formula & symmetry & system & theory & remark & result & measured \\
\hline
ZnAg$_{3}$ & Cmmm & - & revPBE & without LO-TO splitting & highest phonon wavenumber at q = 0 (without LO–TO splitting) 182 cm-1 & - \\
Ba$_{2}$SnTiO$_{6}$ & P4mm & - & PBEsol+U & - & average volume per atom 14 Å^3/atom & - \\
CuAlCr$_{4}$S$_{8}$ & F$\bar{4}$3m & - & DFT (PBEsol) & - & highest spin moment of any atom 2.723 μB & ordered moment = 2.2 μB (for Cr, 2 K, powder neutron diffraction) \\
cubic lead(II) fluoride & - & at p = 2.5 GPa & GLLB-SC & - & effective mass of electrons 0.74 m₀ & - \\
SnGe$_{3}$Si$_{2}$N$_{8}$ & Pm & ε_[010] = +0.8%, uniaxial & SevenNet-0 (machine-learned potential) & - & energy relative to the unstrained structure 0.729 meV/atom; tension-positive uniaxial stress 2.341 GPa & - \\
Cu2FeSnSe4 & I-42m & - & r²SCAN+rVV10 & doubtful: it includes the strain energy of another functional's geometry & E$_{f}$ -0.3 eV/atom & formation enthalpy = -254 kJ/mol (298.15 K, calorimetry of direct synthesis from the elements) \\
WTeReSe$_{9}$ & P3m1 & - & PET-OMAD-S (machine-learned potential) & without LO-TO splitting & highest phonon wavenumber at q = 0 (without LO–TO splitting) 292 cm-1 & - \\
ScInS$_{3}$ & Cm & - & DFT (PBEsol) & doubtful & effective mass of electrons 0.55 m₀ & - \\
MnPtPdNi & Pmmm & - & DFT (PBE) & - & density ρ 12.40 g/cm3; mean nearest-neighbour distance 2.677 Å; cell parameter a 3.714 Å; cell parameter along the b axis 3.856 Å; c-axis length 3.883 Å; average Pt-site bond length (12 nearest neighbors) 2.700 Å & - \\
ZrSi5Ge6 & Cm & - & DFT (PBEsol) & - & average volume per atom 21 Å^3/atom & - \\
hexagonal La2O3 & P-3m1 & +2% uniaxial strain along [1-100], other dimensions held & DFT (PBE) & doubtful & hole eff. mass (directional harmonic avg.) 1.890 m₀ & - \\
Ag$_{3}$Fe$_{3}$MnO$_{8}$ & R$\bar{3}$m & - & DFT (r2SCAN) & - & highest spin moment of any atom 4.110 μB & - \\
Ta$_{3}$W$_{2}$C$_{5}$ & R$\bar{3}$m & at p = 4 GPa & DFT (r2SCAN) & - & average volume per atom 11 Å^3/atom & - \\
Sc$_{2}$InGaO$_{6}$ & R3 & - & revPBE & doubtful & hole eff. mass (directional harmonic avg.) 1.492 m₀ & - \\
Co3Pt2Ni3 & P4mm & - & rev-vdW-DF2 & - & average volume per atom 12 Å^3/atom & - \\
matlockite-type SrFCl & - & ε_[100] = +1.5%, uniaxial & PBE0@PBE & - & computed band gap 8.1 eV & - \\
InAl$_{3}$O$_{6}$ & R32 & - & HSE06@PBE & - & computed lowest direct band-gap energy E$_{dir}$ 5.540 eV & - \\
InAl2P2Sb & P3m1 & - & PET-MAD-S 1.6 (machine-learned potential) & - & average volume per atom 25 Å^3/atom & - \\
In$_{2}$NAs & P3m1 & - & DFT (PBEsol) & - & DOS within ~0.2 eV of E$_{F}$ 0.199 states/eV per atom; average v$_{F}$ 3.556 10⁵ m/s & - \\
gallium(II) sulfide & R$\bar{3}$m & -2.4% (0001) biaxial strain & DFT-LDA & - & effective mass of electrons 0.48 m₀ & - \\
hexagonal molybdenum phosphide & - & - & DFT (r2SCAN) & - & DOS within ~0.2 eV of E$_{F}$ 0.361 states/eV per atom; average v$_{F}$ 6.591 10⁵ m/s & - \\
Cd8Se3Te5 & Pm & Pm order with 50% unlike pairs & hybrid DFT (HSE06) & - & computed band gap 1.3 eV & - \\
Pt$_{2}$CuAl$_{5}$ & Pm & (010) biaxial strain, ε$_{∥}$ = +3%, ε$_{⊥}$ = 0 & DFT (PBE) & - & DOS within ~0.2 eV of E$_{F}$ 0.303 states/eV per atom & - \\
Ca2CoTaO6 & P2_1/m & - & DFT (r2SCAN) & - & computed band gap on the k-point mesh, which may exceed the true gap (0 if below 0.1 eV) 0.95 eV & - \\